Ga3AlN4 (Cm)
functional: HSE06@PBE
theoretical minimum direct band gap: 3.490 eV
measured: Ga3AlN4 (alloy, P63mc): band gap 3.95 eV (film, 106 nm, 300 K, spectroscopic ellipsometry)

BaMnAsCl (Cm), +3.6% biaxial strain in the (001) plane, other dimensions held
functional: HSE06
net spin moment: 0.00 μB/atom

orthorhombic perovskite barium titanate, -1.5% biaxial strain in the (010) plane
functional: GLLB-SC
hole effective mass m_h* harmonically averaged over directions: 1.430 mₑ

half-Heusler ScNiSb
functional: PBE
shear modulus (VRH average): 65.90 GPa
aggregate Young's modulus Y (VRH): 163.0 GPa
elastic stiffness c11: 194.2 GPa
elastic stiffness c12: 57.77 GPa
elastic stiffness c44: 64.41 GPa

monoclinic MnFeP2 (Cc)
functional: r²SCAN
net spin moment: 0.50 μB/atom

tetragonal Zr3GeO8 (I-42m), +2% uniaxial strain along [110], other dimensions held
functional: PET-MAD-S 1.6 (machine-learned potential)
strain energy per atom: 5.367 meV per atom
σ (uniaxial, tension positive): 7.556 GPa

MnFe2Co4Ni5 (Pmmm), +2.4% uniaxial strain along [001]
functional: PBEsol
net spin moment: 1.37 μB/atom

monoclinic Li3Fe2NiO6 (C2/m)
functional: PBE+U
atomic volume: 9.2 Å³/atom

rhombohedral Y2ScAlN4 (R-3m), +1% biaxial strain in the (10-10) plane
functional: HSE06
remark: doubtful: it includes the strain energy of another functional's geometry
strain energy per atom: 6.168 meV per atom

BeCrN2 (P63/mmc)
functional: MACE-MPA-0 (machine-learned potential)
shear modulus (VRH average): 98.33 GPa
aggregate Young's modulus Y (VRH): 263.9 GPa
elastic stiffness c11: 441.5 GPa
elastic stiffness c12: 269.9 GPa
elastic stiffness c13: 126.2 GPa
elastic stiffness c33: 579.1 GPa

cubic WTaFe2 (Fm-3m)
functional: PBEsol
net spin moment: 0.67 μB/atom

copper (Cu), +1.6% biaxial strain in the (001) plane, other dimensions held
functional: PBEsol
DOS near E_F (about ±0.2 eV): 0.301 states/eV per atom
average Fermi velocity: 10.89 10⁵ m/s
strain energy per atom: 5.579 meV per atom
half-trace of the in-plane stress tensor (compression negative): 5.083 GPa